Simulation summary

PdCl₂ (Im3̄m) by GGA-PBE => theoretical smallest direct band-gap energy E_g,dir 1.58 eV
BaBe(OH)₄ (P1̄) by r²SCAN+rVV10 => G-modulus 15 GPa, E 40 GPa
Na₂CoO₃ (Ama2) by r²SCAN => heat of formation -1.4 eV per atom
CaO2 (Cmce) by r²SCAN => theoretical smallest direct band-gap energy E_g,dir 3.80 eV
CuMoTe₂Cl (P3̄m1) by r²SCAN => r2SCAN electronic dielectric constant 11.78
C₃HN₂Br₂ (P1̄), spin-unpolarized by r²SCAN+D4 => cell volume per atom 18 A^3/atom
Th₃O₄NH (I4̄m2) by r²SCAN => density 9.72 g/cm^3, crystal binding energy relative to isolated atoms 7.30 eV per atom
Tl2AgVS4 (Fddd), gap: HSE06, wavelength: 589, thickness: 500 by r²SCAN+rVV10 with independent particles and HSE06's gap => ε_∞ (IPA) 7.45
BaO (P6₃/mmc) by r²SCAN => heat of formation -2.7 eV per atom [expt.: BaO (rock-salt, Fm-3m): formation enthalpy -2.892 eV/atom (298 K)]
Fe₂O₃ (C2/m) by r²SCAN => heat of formation -1.5 eV per atom [expt.: Fe2O3 (haematite, R-3c): formation enthalpy -824.2 kJ/mol, or -1.708 eV/atom (298.15 K)]
CsBe₂(BO₃)F₂ (R32) by HSE => cell volume per atom 14 A^3/atom [expt.: volume 13.58 Å³/atom (293 K, diffraction)]
K₂Ni₂F₉ (P3̄m1) by r²SCAN+U => heat of formation -2.1 eV per atom
HfMnRh₂ (P4/mmm) by r²SCAN => heat of formation -0.8 eV per atom
MgSiO₃ (I4₁/a) by r²SCAN => heat of formation -3.0 eV per atom [expt.: formation enthalpy -1516 kJ/mol, or -3.1427 eV/atom (majorite, 298 K)]
CsAgCl₂ (I4̄2d) by r²SCAN => heat of formation -1.4 eV per atom
Fe2NiGa (F-43m) by r²SCAN => G-modulus 83 GPa, E 216 GPa